Al5P2As2Sb (Imm2, no. 44) | HSE06 hybrid DFT | calculated E_gap 1.6 eV
In2Ga3P3As2 (R3m, no. 160) | DFT (PBEsol) (remark: doubtful: the gap is so narrow that the bands may be crossed or inverted) | calculated E_gap 0.1 eV
2H-Si0.5Ge0.5 | HSE06 hybrid DFT | calculated E_gap 1.0 eV; vs measured: Si0.5Ge0.5 (alloy, amorphous): optical gap 1.43 eV (film, hydrogenated a-Si,Ge:H, about 50 at.% Ge, magnetron sputtered, Tauc plot)
PbMnF6 (R-3m) | GW (G₀W₀@HSE06) | calculated E_gap 6.4 eV
Zr2MoAu (Fm-3m, no. 225), (001)-plane biaxial strain: +3% | HSE06 hybrid DFT | calculated E_gap 0.0 eV
PtS6F2 (C2/m) | DD-r²SCANH+SOC | calculated E_gap 3.0 eV
PtSb2 (Pnnm, no. 58) | SCAN+rVV10 | calculated E_gap 0.0 eV; vs measured: PtSb2 (phase not stated): band gap 0.11 eV (single crystal, 120 to 300 K, thermal gap, intrinsic region, resistivity vs temperature)
Ba2Cu3AgO4 (C2/m, no. 12) | HSE06 hybrid DFT | calculated E_gap 2.9 eV
LaIrZn (P-6m2), +2.4% uniaxial strain along [1-100], other dimensions held | r2SCAN meta-GGA | calculated E_gap 0.0 eV
Pb2S3 (R-3m, no. 166), cell parameters taken from Sn2S3 | rVV10 | calculated E_gap 0.0 eV
SnSiO4 (Cmmm), -4.5% biaxial strain in the (001) plane | DD-r²SCANH | calculated E_gap 6.3 eV
NbRu (Cmmm, no. 65) | r2SCAN meta-GGA | calculated E_gap 0.0 eV
Au2Al2Se3Te (C2, no. 5) | r²SCAN+D3(BJ)-ATM | calculated E_gap 1.5 eV
K3AuSe2 (R-3c) | HSE06 hybrid DFT | calculated E_gap 3.1 eV
delafossite AgAlO2 (R-3m, no. 166), (10-10)-plane biaxial strain: +0.8% | B1WC | calculated E_gap 2.8 eV; vs measured: unstrained AgAlO2 (3-layer polytype, R-3m): band gap 3.2 eV (powder, diffuse reflectance)
Pb4SnS4Se (R-3m, no. 166), (0001)-plane biaxial strain: +1% | GAM | calculated E_gap 0.6 eV